Simulation summary

crystal & symmetry & case & functional & result & expt. \\
\hline
(101) Zn4Zr5Mg surface & P4/mmm, no. 123 & 6.5 Å thin film & PET-OMAD-S (machine-learned potential) & surface energy 1.72 J/m² & - \\
VTiNb2O8 & Cmmm, no. 65 & - & DFT-HSE06 & net moment 0.25 μB per atom & - \\
Ga5InSe5S & Cm, no. 8 & - & PET-OMAD-S+D3(BJ) (machine-learned potential) & volume 23.1 Å³ per atom & - \\
zhangpeishanite (BaFCl) & - & - & DFT-r2SCAN & computed widest gap near the Fermi level 5.956 eV; computed gap between filled and empty levels 5.956 eV & - \\
Al3GaN4 & I-42m, no. 121 & O_{N} defect, 1-in-20 replacement & DFT-HSE06 & computed widest gap near the Fermi level 4.415 eV; computed gap between filled and empty levels 0.000 eV & Al0.75Ga0.25N (alloy, wurtzite, P63mc): band gap 5.25 eV (film, 300 K, deep-UV photoluminescence) \\
IrCaSr2 & Pnma, no. 62 & neutral Xe_{i} defect, 32 atoms per supercell, pure elements as reference & DFT-r2SCAN & defect formation energy 3.28 eV & - \\
Cd3HgS3Se & Cm & Li substituting for Hg, 1 in 4 & optPBE-vdW & computed widest gap near the Fermi level 0.756 eV; computed gap between filled and empty levels 0.000 eV & - \\
BiLa6Sb3Te2 & P-1, no. 2 & neutral V_{La} defect (next to 3 Sb and 3 Te), 36 atoms/cell & r2SCAN+SOC & density of states within about 0.4 eV of the Fermi level 0.292 states/eV per atom & - \\